DFT results

Q: What does optB88-vdW give for ferroelectric LiTaO₃?
A: The heat of formation is -3.0 eV per atom.
In experiments on it, the formation enthalpy is -1416 kJ/mol (rhombohedral, powder, 298 K, oxide melt solution calorimetry with thermochemical cycle).

Task: estimate the HSEsol result for rock-salt KCl (space group Fm-3m).
Answer: static k value 5
Experiment gives it a static permittivity of 4.68 (NaCl structure).

Task: estimate the HSE06+D3 result for skutterudite CoSb₃.
Answer: elastic constant C33 237 GPa, elastic constant C44 64.6 GPa and elastic constant C66 64.6 GPa

Task: estimate the PET-OMat (a learned potential that was trained on PBE), at its own relaxed structure and not DFT's result for CsCl-type LaMg.
Answer: heat of formation -0.1 eV per atom
Measurements on it find a formation enthalpy of -24.3 kJ/mol (298 K).

Task: estimate the r2SCAN+rVV10 result for CsBi₄Te₆ (space group C2/m).
Answer: atomization energy per atom 2.80 eV per atom

Q: What does r2SCAN0 give for α-KNO3 (space group Pnma)?
A: The calculated Eg^dir is 6.26 eV.

Q: What does evGW0 give for half-Heusler LiZnN (r²SCAN-relaxed geometry)?
A: The calculated bandgap energy is 2.1 eV.
When LiZnN (F-43m) is measured, the band gap is 1.91 eV (at an unstated temperature).

Q: What does SCAN give for B4C (space group Cm)?
A: The heat of formation is -0.1 eV per atom.
In the lab, B4C (R-3m) shows a formation enthalpy of -71.58 kJ/mol (298 K).

Q: What does BEEF-vdW give for B2 TiFe?
A: The isotropic shear modulus is 100 GPa, the polycrystalline Young's modulus E is 256 GPa, the aggregate Poisson's ratio is 0.276, the elastic constant C11 is 380 GPa, the elastic constant C12 is 95.2 GPa and the elastic constant C13 is 95.2 GPa.
Measurements on it find a C11 of 310 GPa (B2 (CsCl type), ultrasonic resonance and velocity) and a C12 of 86 GPa (B2 (CsCl type), ultrasonic resonance and velocity).

Q: What does B3LYP give for AgAsSe2 (space group R-3m)?
A: The calculated bandgap energy is 0.8 eV.
When AgAsSe2 (rocksalt (B1), Fm-3m) is measured, the band gap is 0.9 eV.

Q: What does r2SCAN+rVV10 with independent particles and HSE06's gap, where absorption reaches 1 per μm give for Cs₃Bi₂Br₉ (space group P-3m1) (using the r2SCAN-rVV10 relaxed structure)?
A: The calculated optical gap is 3.19 eV.
When it is measured, the optical gap is 2.58 eV (layered vacancy-ordered triple perovskite, powder, 300 K, diffuse reflectance).

Q: What does r2SCAN+D3 give for rock-salt CeS?
A: The heat of formation is -2.4 eV per atom.
Measurements on CeS (Fm-3m) find a formation enthalpy of -468 kJ/mol (298 K, solution calorimetry).

Task: estimate the B3LYP result for NdFeO₃ (space group Pnma).
Answer: V/N 12 Å3/atom
As measured, it has a volume of 11.82 Å³/atom (293 K, diffraction).

Q: What does r2SCAN+D4 give for CsCl-type LaAg (space group Pm-3m)?
A: The a-axis length is 3.801 Å.
When it is measured, a = 3.79 Å (CsCl type).

Q: What does r2SCAN+rVV10 give for Bi₂MnTe₄ (space group R-3m)?
A: The isotropic shear modulus is 18.7 GPa, the polycrystalline Young's modulus E is 47.0 GPa, the aggregate Poisson's ratio is 0.257, the elastic constant C11 is 71.1 GPa, the elastic constant C12 is 23.5 GPa and the elastic constant C13 is 19.7 GPa.

Task: estimate the RPBE result for bcc Fe (space group Im-3m).
Answer: longitudinal sound velocity 5.81 km/s, transverse sound velocity 3.02 km/s and Debye temperature 442 K
Measurements on it find a longitudinal speed of sound of 5950 m/s (293 K), a transverse speed of sound of 3.24 km/s (α, 298 K) and a Debye temperature of 460 K (calorimetric, fit at T near theta/2).

Q: What does vdW-DF2 give for Heusler Ru2MnSi (space group Fm-3m)?
A: The V/N is 14 Å3/atom.

Q: What does BEEF-vdW give for GdScS₃ (space group Pnma)?
A: The heat of formation is -2.1 eV per atom.

Q: What does r2SCAN+D4 give for dolomite CaMg(CO₃)₂?
A: The V/N is 11 Å3/atom.
When it is measured, the volume is 10.71 Å³/atom (diffraction).

Q: What does vdW-DF3-opt2 give for C15 HfV2 (space group Fd-3m)?
A: The spin magnetic moment of V is 0.00 Bohr magnetons.

Task: estimate the PBE result for CsCuZrS3 (space group Cmcm).
Answer: V/N 24 Å3/atom

Task: estimate the revPBE result for rock-salt RbH (space group Fm-3m).
Answer: calculated bandgap energy 3.2 eV
As measured, it has a band gap of 4.91 eV (powder, optical transmission).

Q: What does HSE06+D3 give for LaB₆ (space group Pm-3m)?
A: The a-axis length is 4.102 Å.
When LaB6 (Pm-3m) is measured, a = 4.156 Å (cubic hexaboride, 300 K, neutron powder diffraction).

Task: estimate the r2SCAN result for 1T-HfTe₂.
Answer: heat of formation -1.0 eV per atom